Zn4SSe2Te (space group Amm2) by HSE06 -> computed band gap 1.67 eV
Al2SSe2 (space group I4_1md) by PET-OMat-S (machine-learned potential) -> lowest q = 0 optical phonon frequency ν_opt (minus sign if imaginary) 71.98 cm-1, average κL at 300 K 3.406 W/m-K, in-plane (⊥ c) lattice thermal conductivity at 300 K 3.560 W/m-K, lattice thermal conductivity parallel to c (300 K) 3.099 W/m-K, average lattice thermal conductivity of the isotopically pure crystal at 300 K 3.454 W/m-K
WMo2 (space group Cmcm) by EAM (force field) -> average volume per atom 15.8 Å3/atom
Ca2Ga4SO7 (space group R3m) by r2SCAN+D3(BJ)-ATM -> lowest q = 0 optical phonon frequency ν_opt (minus sign if imaginary) 59.06 cm-1, average ε∞ 4.131, orientationally averaged refractive index in the long-wavelength limit 2.033, Δn (ne − no) 0.026
Al2PSb (space group P3m1), under 2 GPa pressure by HSE06 -> computed minimum direct band gap 1.003 eV
LiTlTiF6 (space group P312) by HSE06+BSE -> Eb (lowest direct exciton) 1.944 eV, energy of the lowest optically active exciton 3.234 eV, refractive index n at 589 nm with electron-hole interaction 1.811
rock-salt tantalum(IV) carbide (space group Fm-3m), +4.5% uniaxial deformation along [110] by PBEsol -> density of states within about 0.2 eV of the Fermi energy 0.318 states/eV per atom, average Fermi velocity 9.288 10⁵ m/s, direction-averaged Drude plasma frequency 8.164 eV, mean ρ0 × λ over crystal directions 7.019 10⁻¹⁶ Ω m², σ (uniaxial, tension positive) 20.31 GPa; vs experimental value: unstrained TaC (Fm-3m): plasma energy = 7.9 eV (fit to optical phase data)
CoCuW2P4 (space group P-3m1) by PBEsol -> lowest q = 0 optical phonon frequency ν_opt (minus sign if imaginary) 87.67 cm-1, basal-plane resistivity due to electron-phonon scattering at 300 K 25.14 uOhm cm, c-axis electron-phonon resistivity at 300 K 78.51 uOhm cm, λep 0.388, electron MFP at 300 K 5.519 nm
MnNi7 (space group Fm-3m) by r²SCAN (remark: without LO-TO splitting) -> maximum zone-center phonon frequency (no LO-TO splitting) 320 cm-1
TiAgZnIn (space group P4mm) by PET-OMAD-S (machine-learned potential) -> heat of formation -0.13 eV per atom
Zn4SSe3 (space group I-42m), +2% uniaxial deformation along [001] by r²SCAN (remark: without LO-TO splitting) -> maximum zone-center phonon frequency (no LO-TO splitting) 293 cm-1
In2GeS (space group I-42d) by r²SCAN (remark: without LO-TO splitting) -> maximum zone-center phonon frequency (no LO-TO splitting) 245 cm-1
CdZn2STeSe (space group C2) by RS-DDH -> computed band gap 1.87 eV
Li2PbGeS4 (space group I-42m) by HSE06 -> computed minimum direct band gap 3.125 eV
CoNiAgCu (space group Pmm2) by r²SCAN -> net magnetization 0.64 μB per atom
TiSnTaSe6 (space group P3m1) by rVV10 -> c33 44.85 GPa, c44 10.37 GPa, Poisson's ratio (Voigt–Reuss–Hill average) 0.266
Zr2Ir (space group I4/mcm) by PET-MAD-S 1.6 (machine-learned potential) -> lowest q = 0 optical phonon frequency ν_opt (minus sign if imaginary) 67.41 cm-1
LaCuRhGe2 (space group I-4m2) by r²SCAN -> density of states within about 0.2 eV of the Fermi energy 0.662 states/eV per atom, direction-averaged Drude plasma frequency 4.585 eV, ħω_p,ab 4.026 eV, bare c-axis plasma frequency ωp,c 5.536 eV, mean ρ0 × λ over crystal directions 12.30 10⁻¹⁶ Ω m², ρ0λ within the basal plane 13.78 10⁻¹⁶ Ω m²
LaLuS2 (space group R3m) by HSE06 -> computed band gap 0.00 eV
indium orthoniobate (space group Pnc2), (001)-plane biaxial strain: +1.2% by PBEsol -> average volume per atom 12.2 Å3/atom; vs experimental value: unstrained InNbO4 (P2/c): volume = 11.96 Å³/atom (diffraction)
VPd3Se4 (space group P-43m), keeping the VNi3Se4 lattice by vdW-DF-cx -> density of states within about 0.2 eV of the Fermi energy 0.920 states/eV per atom
CdZnSeTe (space group R3m) by PBEsol on HSE06 bands + spin-orbit coupling -> mean mobility of electrons over crystal directions at 300 K 894.9 cm² V⁻¹ s⁻¹, electron mobility in the ab plane at 300 K 870.0 cm² V⁻¹ s⁻¹, 300 K electron mobility along the crystallographic c-axis 944.8 cm² V⁻¹ s⁻¹, μn (∥ strain plane, avg., 300 K) 907.4 cm² V⁻¹ s⁻¹, cross-plane electron mobility (normal to the strained plane, 300 K) 870.0 cm² V⁻¹ s⁻¹, one-third of the trace of the hole mobility tensor at 300 K 135.9 cm² V⁻¹ s⁻¹
NbAu4 (space group I4/m), -1.6% uniaxial deformation along [001] by PET-OMat-S (machine-learned potential) (remark: without LO-TO splitting) -> maximum zone-center phonon frequency (no LO-TO splitting) 154 cm-1
Rh3Ir (space group Pm-3m), -3% uniaxial deformation along [001] by GAM -> average volume per atom 14.1 Å3/atom